First-principles data

LDA gives PtRb2Ge2 (space group P-3m1) (remark: without LO-TO splitting) a highest phonon wavenumber at q = 0 (without LO–TO splitting) of 405 cm-1.
LDA predicts that Sn4C3Ge (space group P63mc) has a density of states N(E) averaged over approximately EF ± 0.4 eV of 0.142 states/eV per atom.
In the lab, TiSrO3 (perovskite, Pm-3m) shows a band gap of 3.3 eV. HSE06 predicts that TiSrO3 (space group P63/mmc) has a theoretical energy gap of 3.3 eV.
PBE gives ordered Ba0.5Sr0.5Sn3 (space group Fm-3m) an average volume per atom of 30 Å³ per atom.
MACE-MPA-0 (machine-learned potential) predicts that NiCoIrSi6 (space group I4mm) (remark: without LO-TO splitting) has a highest phonon wavenumber at q = 0 (without LO–TO splitting) of 359 cm-1.
PBE+D3(BJ) predicts that TaW3S8 (space group Cm) (+2% biaxial strain in the (100) plane) has a length of lattice vector a of 11.93 Å, a lattice constant b of 3.263 Å, a lattice parameter c of 11.32 Å, a crystallographic density Dx of 7.551 g/cm³, an average nearest-neighbor distance ⟨dNN⟩ of 2.422 Å and a shortest center-to-vertex distance in the Ta coordination polyhedron of 2.449 Å.
PBEsol gives Mo3W3B2P2 (space group Amm2) (under biaxial strain of +1% in the (001) plane) a maximum first-shell bond length around tungsten of 3.102 Å and a strain perpendicular to the (001) plane of -0.757 %.
Experimentally, unstrained LiIO3 (P63) has a band gap of 4.37 eV (298 K). HSE06 gives α-LiIO3 (ε_[0001] = +2%, uniaxial) a theoretical energy gap of 4.7 eV.
PBE predicts that CdCl2 (space group I-42d) has an elastic stiffness c33 of 10.40 GPa, an elastic stiffness c44 of 3.86 GPa, a Hill-averaged Poisson ratio of 0.274, an aggregate compressional wave velocity VP of 1.494 km/s, a polycrystalline transverse sound velocity of 0.834 km/s and a θD^el of 84.94 K.
PBE+D3(BJ) predicts that ordered Al0.5Ga1.5O3 (space group Cm) (under biaxial strain of +2% in the (010) plane) has a hole effective mass (harmonic mean over directions) of 3.449 m_e.
SevenNet-l3i5 (machine-learned potential) gives Ti3SrBa2O9 (space group Amm2) (under biaxial strain of -1% in the (001) plane) an energy difference ΔE with respect to the unstrained lattice of 2.531 meV per atom and a mean in-plane stress (negative in compression) of -3.135 GPa.
AM05 gives PdCoSi4 (space group R-3m) an average volume per atom of 14 Å³ per atom.
HSEsol predicts that AlGaAg2S4 (space group Aem2) has a theoretical energy gap of 1.3 eV.
In experiments on AlN (F-43m), the static permittivity is 8.07 (film, from the ellipsometric dielectric function). PBE gives cubic AlN (space group F-43m) (+2% axial strain along [001] at fixed cross-section) an εs of 9.
MACE-MPA-0 (machine-learned potential) predicts that InAl2N3 (space group Cmc21) (under biaxial strain of -1.5% in the (001) plane) has a wavenumber of the lowest-lying optical phonon at the Brillouin zone centre (negative if imaginary) of 118.0 cm-1.
Experiment gives Cu2O (Pn-3m) a highest zone-centre phonon of 605 cm⁻¹ (cuprite, single crystal, infrared reflectance with Kramers-Kronig transformation). PBEsol predicts that Cu2O (space group Pn-3m) (remark: without LO-TO splitting) has a highest phonon wavenumber at q = 0 (without LO–TO splitting) of 654 cm-1.
PET-OMAD-S (machine-learned potential) predicts that CoIn2Ag3O6 (space group C2/m) (remark: without LO-TO splitting) has a highest phonon wavenumber at q = 0 (without LO–TO splitting) of 590 cm-1.
PET-OMat-S (machine-learned potential) gives CoNiB2 (space group P21/m) a wavenumber of the lowest-lying optical phonon at the Brillouin zone centre (negative if imaginary) of 187.5 cm-1.
SevenNet-0 (machine-learned potential) predicts that Au3Pb2Sb3O8 (space group R32) has a formation energy per atom of -0.6 eV per atom.
LDA gives IrW3Ti4Si8 (space group Pm) (at 4 gigapascals) an average volume per atom of 14 Å³ per atom.
LDA+U predicts that ilmenite-type MnGeO3 has a magnetic moment of 0.0 μB per atom.
PBE+D3(BJ) gives VW3S8 (space group Imm2) (+1% axial strain along [100] at fixed cross-section) a density of states N(E) averaged over approximately EF ± 0.4 eV of 0.237 states/eV per atom, an energy difference ΔE with respect to the unstrained lattice of 1.162 meV per atom and a uniaxial stress σ (positive in tension) of 2.300 GPa.
PBEsol gives M'-TaYO4 (under biaxial strain of -1.5% in the (001) plane) an energy difference ΔE with respect to the unstrained lattice of 5.316 meV per atom and a mean in-plane stress (negative in compression) of -4.511 GPa.
HSE03 gives marcasite-type FeSe2 (space group Pnnm) a theoretical minimum direct energy gap of 1.896 eV.